Calculated properties

monoclinic Hg(IO3)2 (mercury diiodate) in #14 by r2SCAN+rVV10 → magnetization M 0.0 μB/atom
orthorhombic ScGaSeS2 in #31 by HSE06 → theoretical Eg (direct) 2.75 eV
orthorhombic Ca2RuO4 (dicalcium ruthenate) in #64 by r²SCAN → spin polarization of the current (negative for minority spin) -100 %, minimum directional plasma frequency 0.40 eV, largest principal plasma frequency 3.14 eV, resistivity–mean free path product 32.9 10⁻¹⁶ Ω m², resistivity–mean free path product along the most favorable axis 22.1 10⁻¹⁶ Ω m², square root of the Fermi-surface average of v_F² 4.23 10⁵ m/s
hexagonal trisodium antimonide in #194 by HSE06 → theoretical Eg (direct) 1.04 eV, theoretical band gap with SOC 0.84 eV; vs experiment: band gap = 1.1 eV (hexagonal, n-type photocathode)
cubic LiLuHg2 in #225 by linear response in PBEsol → EPC constant λ 0.76
orthorhombic AgBiSnS3 in #31 by r²SCAN → theoretical density 5.34 g/cm³, energy above the lowest-energy combination of other phases 61 meV atom⁻¹, energy of cohesion 3.20 eV per atom
orthorhombic NaAlSeS in #46, element: Na by PBEsol, harmonic → PBEsol frequency of the lowest zone-center optical mode (imaginary given as negative) 43 cm^-1, PBEsol maximum zone-center phonon frequency without the nonanalytic term 460 cm^-1, lowest phonon frequency at cell-doubling q-points (PBEsol, negative if imaginary) 38 cm^-1, most negative imaginary-mode wavenumber calculated with the PBEsol functional (0 if none) 0 cm^-1, maximum phonon frequency (PBEsol) 485 cm^-1, mean vibrational frequency calculated with the PBEsol functional 196 cm^-1
rhombohedral Hf2BN in #166 by r²SCAN → formation energy -1.4 eV per atom
TaCoB2 in Pnma by r²SCAN → magnetization M 0.0 μB/atom
Ba2Ti2SiO8 in Cm by r²SCAN → theoretical density 4.30 g/cm³, energy above the lowest-energy combination of other phases 54 meV atom⁻¹, energy of cohesion 6.43 eV per atom
monoclinic SnIBr (tin(II) bromide iodide) in #14 by r2SCAN+rVV10 → frequency of the lowest Γ-point optical mode 23 cm^-1, wavenumber of the highest vibrational mode at the Brillouin zone center with TO–LO splitting 177 cm^-1, minimum eigenvalue of the static dielectric tensor 8.69
monoclinic AlI2Br in #12 by r2SCAN+rVV10 → formation energy -0.9 eV per atom
BiIBrCl in Pnma by r2SCAN+D3 → formation energy -0.8 eV per atom
trigonal LiTlRe2O8 in #147 by r2SCAN+rVV10 → frequency of the lowest Γ-point optical mode 48 cm^-1, wavenumber of the highest vibrational mode at the Brillouin zone center with TO–LO splitting 1011 cm^-1
orthorhombic KF3 in #58 by r2SCAN+rVV10 → formation energy -1.6 eV per atom
WO2Cl2 in Cc by HSE06 → theoretical electronic band gap 3.2 eV; vs experiment: band gap = 2.8 eV (UV-vis diffuse reflectance)